* monoclinic SiO₂ (P2₁/c, #14): DFT-PBEsol (remark: without LO-TO splitting) highest phonon wavenumber at q = 0 (without LO–TO splitting) 1190 cm⁻¹; vs experiment: SiO2 (P42/mnm): highest zone-centre phonon = 966.2 cm⁻¹ (Raman)
* Ti4SnGeAs2Te4 (I-42m), at 3 GPa: rVV10 (remark: without LO-TO splitting) highest phonon wavenumber at q = 0 (without LO–TO splitting) 260 cm⁻¹
* cubic Mg₂LaAg (F-43m, #216): SevenNet-l3i5 (machine-learned potential) (remark: without LO-TO splitting) highest phonon wavenumber at q = 0 (without LO–TO splitting) 201 cm⁻¹
* tetragonal SrMgPtGe₂ (I-4m2, #119), biaxially strained by +2.25% in the (001) plane: DFT-PBEsol (remark: without LO-TO splitting) highest phonon wavenumber at q = 0 (without LO–TO splitting) 280 cm⁻¹
* rhombohedral ordered Zn₀.₂₅Hg₀.₇₅Se (R3m, #160): DFT-PBEsol (remark: without LO-TO splitting) highest phonon wavenumber at q = 0 (without LO–TO splitting) 213 cm⁻¹
* C11b Cr₂Al (I4/mmm, #139): hybrid DFT (HSE06) (remark: without LO-TO splitting) highest phonon wavenumber at q = 0 (without LO–TO splitting) 445 cm⁻¹
* tetragonal SrLi₂SiTe₄ (I-42m, #121), biaxially strained by +1.6% in the (001) plane: DFT-PBEsol (remark: without LO-TO splitting) highest phonon wavenumber at q = 0 (without LO–TO splitting) 346 cm⁻¹
* CoNi5 (P-62m): EAM (force field) (remark: without LO-TO splitting) highest phonon wavenumber at q = 0 (without LO–TO splitting) 311 cm⁻¹
* monoclinic Ru₂Co₂Ni (P2/m, #10), (001) in-plane biaxial strain of -3%, no out-of-plane cell relaxation: DFT (r2SCAN) (remark: without LO-TO splitting) highest phonon wavenumber at q = 0 (without LO–TO splitting) 305 cm⁻¹
* ZnNi2Sb (Fm-3m): SevenNet-0 (machine-learned potential) (remark: without LO-TO splitting) highest phonon wavenumber at q = 0 (without LO–TO splitting) 142 cm⁻¹
* Al3B2P3As2 (R3m): HSEsol (remark: without LO-TO splitting) highest phonon wavenumber at q = 0 (without LO–TO splitting) 765 cm⁻¹
* Au3Cu (Pm-3m), +2.4% shear strain between [110] and [001]: EAM (force field) (remark: without LO-TO splitting) highest phonon wavenumber at q = 0 (without LO–TO splitting) 176 cm⁻¹
* rhombohedral HgZn₄S₄Se (R3m, #160): DFT-PBEsol (remark: without LO-TO splitting) highest phonon wavenumber at q = 0 (without LO–TO splitting) 332 cm⁻¹
* trigonal HgZn₃STe₃ (P3m1, #156), biaxially strained by +2.4% in the (10-10) plane: DFT-PBEsol (remark: without LO-TO splitting) highest phonon wavenumber at q = 0 (without LO–TO splitting) 289 cm⁻¹
* cubic ScPdCoGa (F-43m, #216): DFT (r2SCAN) (remark: not the ground state; without LO-TO splitting) highest phonon wavenumber at q = 0 (without LO–TO splitting) 264 cm⁻¹
* triclinic Ga₂Sb₂TeS₃Se₂ (P1, #1): DFT-PBEsol (remark: without LO-TO splitting) highest phonon wavenumber at q = 0 (without LO–TO splitting) 341 cm⁻¹
* monoclinic RuPSe (P2₁/c, #14): PET-OMAD-S (machine-learned potential) (remark: without LO-TO splitting) highest phonon wavenumber at q = 0 (without LO–TO splitting) 386 cm⁻¹
* CdHg2S3 (Imm2): DFT-PBEsol (remark: without LO-TO splitting) highest phonon wavenumber at q = 0 (without LO–TO splitting) 285 cm⁻¹
* α-quartz GeO2 (P3121), +3% biaxial strain in the (0001) plane, other dimensions held: rigid-ion Morse (force field) (remark: doubtful; without LO-TO splitting) highest phonon wavenumber at q = 0 (without LO–TO splitting) 1001 cm⁻¹; vs experiment: unstrained GeO2 (P3121): highest zone-centre phonon = 960 cm⁻¹ (Raman)
* tetragonal TiZrMo₂Si₂ (I4mm, #107), at the lattice parameters of TiZrTa₂Si₂: hybrid DFT (HSE06) (remark: without LO-TO splitting) highest phonon wavenumber at q = 0 (without LO–TO splitting) 358 cm⁻¹
* cubic Cu₅Ag (F-43m, #216): DFT-PBEsol (remark: without LO-TO splitting) highest phonon wavenumber at q = 0 (without LO–TO splitting) 376 cm⁻¹
* rhombohedral Y₂Ga₂AlN₅ (R3m, #160): DFT-PBEsol (remark: without LO-TO splitting) highest phonon wavenumber at q = 0 (without LO–TO splitting) 738 cm⁻¹
* Cd3Zn2STe4 (Cm): Stillinger-Weber (force field) (remark: without LO-TO splitting) highest phonon wavenumber at q = 0 (without LO–TO splitting) 398 cm⁻¹
* Cd2Fe3Si (R-3m): hybrid DFT (HSE06) (remark: without LO-TO splitting) highest phonon wavenumber at q = 0 (without LO–TO splitting) 402 cm⁻¹
* GeTe2 (Pbcn): DFT-PBEsol (remark: without LO-TO splitting) highest phonon wavenumber at q = 0 (without LO–TO splitting) 155 cm⁻¹
* trigonal CdHg₅Se₃Te₃ (P3m1, #156): PET-OMAD-S (machine-learned potential) (remark: without LO-TO splitting) highest phonon wavenumber at q = 0 (without LO–TO splitting) 168 cm⁻¹
* tetragonal B₄P₂BiSb (P-4m2, #115): PET-OMat-S (machine-learned potential) (remark: without LO-TO splitting) highest phonon wavenumber at q = 0 (without LO–TO splitting) 675 cm⁻¹
* orthorhombic Rh₃PtAl₄ (Pmmm, #47), at a pressure of 6 GPa: DFT-PBEsol (remark: without LO-TO splitting) highest phonon wavenumber at q = 0 (without LO–TO splitting) 351 cm⁻¹
* monoclinic Sc₄TiVNi₆ (C2/m, #12), at the lattice parameters of Sc₄TiVPd₆: PET-OMat-S (machine-learned potential) (remark: without LO-TO splitting) highest phonon wavenumber at q = 0 (without LO–TO splitting) 232 cm⁻¹
* tetragonal RbMg₄PAs₂ (P4/mmm, #123): DFT-PBEsol (remark: without LO-TO splitting) highest phonon wavenumber at q = 0 (without LO–TO splitting) 319 cm⁻¹
* monoclinic InBiSe (P2₁/m, #11): DFT (LDA) (remark: without LO-TO splitting) highest phonon wavenumber at q = 0 (without LO–TO splitting) 208 cm⁻¹
* orthorhombic W₂Mo (Cmcm, #63): DFT-PBEsol (remark: without LO-TO splitting) highest phonon wavenumber at q = 0 (without LO–TO splitting) 255 cm⁻¹